DFT results

[r²SCAN] chalcopyrite AuInS2: lowest optical phonon at the zone centre (negative if imaginary) = -40.85 cm⁻¹
[r²SCAN+D3(BJ)] LiAgGa2Te4 in I-42m (remark: doubtful): mean electronic relative permittivity = 8.333, long-wavelength refractive index (mean over directions) = 2.887
[MS0] cesium arsenide in Fm-3m: volume = 44.4 Å³/atom; vs experiment: Cs3As (P63cm): volume 46.77 Å³/atom (293 K, diffraction)
[PBEsol] GeHg2P4Si in I-4: energy of formation = -0.06 eV/atom
[r²SCAN+rVV10] CuGe2MnY in I-4m2, uniaxial strain ε = +1.5% along [110]: net moment = 0.74 μB/atom
[LDA (VWN)] AlMn2Mo in Fm-3m, (001) plane strained biaxially by -3%: density of states within about 0.2 eV of the Fermi level = 0.941 states/eV per atom, mean Fermi velocity = 2.063 10⁵ m/s, spin polarisation near the Fermi level = -65.64 %, largest spin moment on one atom = 0.686 μB
[rVV10] NaCl-type gallium telluride: density of states within about 0.2 eV of the Fermi level = 0.464 states/eV per atom, mean Fermi velocity = 10.07 10⁵ m/s
[r²SCAN] pyrochlore Lu2Ti2O7 in Fd-3m, at 1.5 GPa (remark: without LO-TO splitting): top optical phonon = 809 cm-1
[PET-OMat-S (machine-learned potential)] GaMn in Cmcm (remark: without LO-TO splitting): top optical phonon = 263 cm-1
[PBEsol] Pb2SeSn2Te3 in Cm: volume = 30.9 Å³/atom
[LDA] cadmium pyrovanadate in C2/m: energy of formation = -2.21 eV/atom
[r²SCAN] O11Sc2Ti4 in C2/m (remark: without LO-TO splitting): top optical phonon = 941 cm-1
[LDA] CoPd2Si6 in P-3m1 (remark: doubtful: it includes the strain energy of another functional's geometry): energy of formation = -0.40 eV/atom
[SCAN+rVV10] aluminum vanadate in F-43m: mean electron mass = 3.31 m_e
[LDA] CdPd in Pnma: energy of formation = -0.44 eV/atom
[r²SCAN+D3(BJ)] PdSSnTe3 in Cm (remark: doubtful; without LO-TO splitting): top optical phonon = 226 cm-1